| crystal | space group | system | expt. | functional | remark | result |
|---|---|---|---|---|---|---|
| InAu2SbBi2(11-20) surface | R3m, no. 160 | d_slab = 4.7 Å | - | BLYP | - | E_vac − E_VBM 3.61 eV |
| Zn2TaN3(100) surface | Cmc2_1, no. 36 | d_slab = 14.6 Å | Zn2TaN3 (alloy, P63mc): band gap 2.4 eV (film, UV-Vis absorption) | HISS | - | theoretical energy band gap 3.98 eV |
| ZrTaIr2(110) surface | P4/mmm, no. 123 | d_slab = 4.2 Å | - | r2SCAN+SOC | - | surface energy σ 2.23 J/m^2 |
| Ta5Nb4Pt | - | slab model of the (110) surface, approx. thickness: 9 Å, orientation: {110} (parent cubic basis) | - | DFT (r2SCAN) | - | vacuum work function 4.67 eV |
| Mo4S5Se2Te | - | neutral Mo vacancy (next to 5 S and 1 Te) in a sheet, 36 atoms per supercell | - | hybrid DFT (HSE06) | doubtful: the run may have ended in a false, metastable or unconverged electronic or spin state | E_vac − E_VBM 5.39 eV |
| Al5P4Sb | I-4 | (100) surface, 17.7 Å film | - | DFT (PBEsol) | - | E_vac − E_VBM 5.10 eV |
| ordered Sn0.5Ge0.5 | Cm, no. 8 | neutral antisite Ge on the Sn sublattice (next to 3 Ge and 1 Sn), 36-atom supercell, Ge-rich conditions | - | DFT (LDA) | - | energy of formation 0.20 eV |
| YHSe2 | P2_1/m, no. 11 | two-dimensional (2D) nanosheet, 1 ML | - | N12-SX | - | theoretical lowest direct bandgap 3.230 eV |
| ordered AlP0.75As0.25 | Amm2, no. 38 | neutral P vacancy (site 1 of 4), 32 atoms per supercell | - | DFT (r2SCAN) | - | theoretical energy gap between occupied and unoccupied states 0.000 eV |
| Ti3Nb3Ge4 | C2, no. 5 | Al on the Ge site (site 1 of 3), 1 out of 12 | - | hybrid DFT (HSE06) | - | DOS within ~0.4 eV of E_F 0.318 states/eV per atom |
| low-pressure Mg3BN3 | - | As on the Mg site (4-fold site), 1 out of 18 | - | vdW-DF2 | doubtful: the moment doesn't fit the electron count, so bands are partly filled on this k-mesh | total spin moment m_s of the cell 0.875 μB; maximum site-projected spin moment 0.273 μB |
| InSb5Se4Te5 | - | neutral antisite Sb on the Se sublattice (site 1 of 4) in a sheet, 30 atoms per supercell | - | DFT (r2SCAN) | - | vertical height h between the lowest and highest atoms 7.378 Å; average outward breathing displacement of the defect's nearest neighbours -0.063 Å; maximum host-atom displacement 0.304 Å |